Computed values

VInF3 in Pm-3m, biaxial ε∥ = -3%, (111) plane | PBEsol+SOC | highest spin moment of any atom: 2.580 μB | largest single-atom μ_orb (magnitude): 0.037 μB
V2S5 in C2/c | HSE06 | highest spin moment of any atom: 2.103 μB
Pb2Fe2OS2F2 in I4/mmm, biaxial ε∥ = -2%, (001) plane | HISS | highest spin moment of any atom: 3.470 μB | E_strained − E_unstrained: 8.512 meV per atom | ⟨σ∥⟩ (tension positive): -4.183 GPa
GaPV2O8 in C2/m, in the unit cell of AlGaV2O8 | HSE06 | highest spin moment of any atom: 0.754 μB
MnHgCl2 in C2/m, biaxial ε∥ = +2.4%, (010) plane | SOGGA11-X | highest spin moment of any atom: 4.578 μB
KGdTe2 in R-3m, uniaxial ε_[0001] = +1.6%, ε⊥ = 0 | r2SCAN0 | highest spin moment of any atom: 6.855 μB
FeF4 in Cmmm | LC-ωPBE (remark: not the ground state) | highest spin moment of any atom: 3.246 μB
CrTiSi3C5 in P3m1, biaxial ε∥ = -1%, (0001) plane | r2SCANh | highest spin moment of any atom: 2.039 μB | E_strained − E_unstrained: 3.390 meV per atom | ⟨σ∥⟩ (tension positive): -4.973 GPa
RuCoPbO6 in P312, at 2 GPa | HSEsol | highest spin moment of any atom: 1.736 μB
GdScO2 in R-3m, pressurized to 8 GPa | HSE06 | highest spin moment of any atom: 6.840 μB
HoCo3B2 in P6/mmm | LDA+U | highest spin moment of any atom: 3.946 μB [experimental value: HoCo3B2 (phase not stated): ordered moment = 5.08 μB (for Ho, 4.5 K, neutron diffraction)]
Ba2ErPO6 in Fm-3m | PBEsol+SOC | highest spin moment of any atom: 2.687 μB | largest single-atom μ_orb (magnitude): 4.062 μB
HfV2PtS8 in C2/m, in the unit cell of HfSn2PtS8 | r²SCAN | highest spin moment of any atom: 1.171 μB
1T-VSe2 in P-3m1, uniaxial ε_[0001] = +2%, ε⊥ = 0 | HSE12s | highest spin moment of any atom: 1.796 μB
rhombohedral BiFeO3 in R3c, -3% biaxial strain in the (0001) plane, other dimensions held | r²SCAN | highest spin moment of any atom: 3.839 μB | E_strained − E_unstrained: 26.87 meV per atom | ⟨σ∥⟩ (tension positive): -12.50 GPa [experimental value: unstrained BiFeO3 (R3c): ordered moment = 3.8 μB (for Fe, approximate)]
CdCrF6 in R-3, in the unit cell of ZnCrF6 | r2SCAN+rVV10 | highest spin moment of any atom: 1.710 μB
NiPtCl6 in R-3 | optB86b-vdW | highest spin moment of any atom: 1.333 μB
CsOsF6 in R-3m, in the unit cell of FrOsF6 | HSE06 | highest spin moment of any atom: 1.730 μB
MnTiF6 in Fm-3m, uniaxial strain ∥ [111]: +1% | HSE06 | highest spin moment of any atom: 4.477 μB | E_strained − E_unstrained: 0.206 meV per atom | uniaxial stress σ (positive in tension): 0.431 GPa
CuCrO2 in Cmcm, uniaxial strain ∥ [100]: -1.5% | HSE06 | highest spin moment of any atom: 2.837 μB [experimental value: CuCrO2 (R-3m): ordered moment = 2.8 μB (for Cr, give or take 0.2, the largest moment of an elliptical helix, at 5 K, by neutron diffraction, on a single crystal)]
CoC2N2S2 in C2/m, pressurized to 2 GPa | optB88-vdW+U | highest spin moment of any atom: 2.524 μB [experimental value: CoC2N2S2 (C2/m) at ambient pressure: ordered moment = 3.018 μB (for Co, 1.5 K, powder neutron diffraction)]
LiRuF6 in P312 | HSE06 | highest spin moment of any atom: 1.893 μB
alpha-O, pressurized to 6 GPa | r2SCAN+D3(BJ) | highest spin moment of any atom: 0.658 μB
Sr2ScRuO6 in Fm-3m | rMS-RPBEl (remark: not the ground state) | highest spin moment of any atom: 1.991 μB [experimental value: Sr2ScRuO6 (P21/c): ordered moment = 1.97 μB (for Ru, 3 K, neutron powder diffraction)]
NiZrO3 in R-3, biaxial ε∥ = +1.5%, (10-10) plane | r2SCAN+rVV10 | highest spin moment of any atom: 1.688 μB | E_strained − E_unstrained: 3.748 meV per atom | ⟨σ∥⟩ (tension positive): 3.551 GPa
MnGa2Se4 in I-4, -2.4% biaxial strain in the (001) plane | v2-sregTM | highest spin moment of any atom: 4.291 μB [experimental value: unstrained MnGa2Se4 (I-4): ordered moment = 4.8 μB (for Mn, neutron powder diffraction at 4.2 and 3 K)]
HfV2S4 in Imma | r²SCAN | highest spin moment of any atom: 2.338 μB
Na2MnGeS4 in I-4 | r2SCAN+rVV10 | highest spin moment of any atom: 4.294 μB
CoPtF6 in R-3 | PBEsol | highest spin moment of any atom: 2.587 μB
Na2RuClBr5 in I4mm | r²SCAN | highest spin moment of any atom: 1.432 μB
MnHfBr6 in R-3, in the unit cell of MnPtBr6 | HISS | highest spin moment of any atom: 4.668 μB
Sc2CrAuC in P4/mmm, pressurized to 4 GPa | r2SCAN+SOC (remark: doubtful: differences from other cells or methods may come from unequal k-meshes, smearings or other settings) | highest spin moment of any atom: 2.770 μB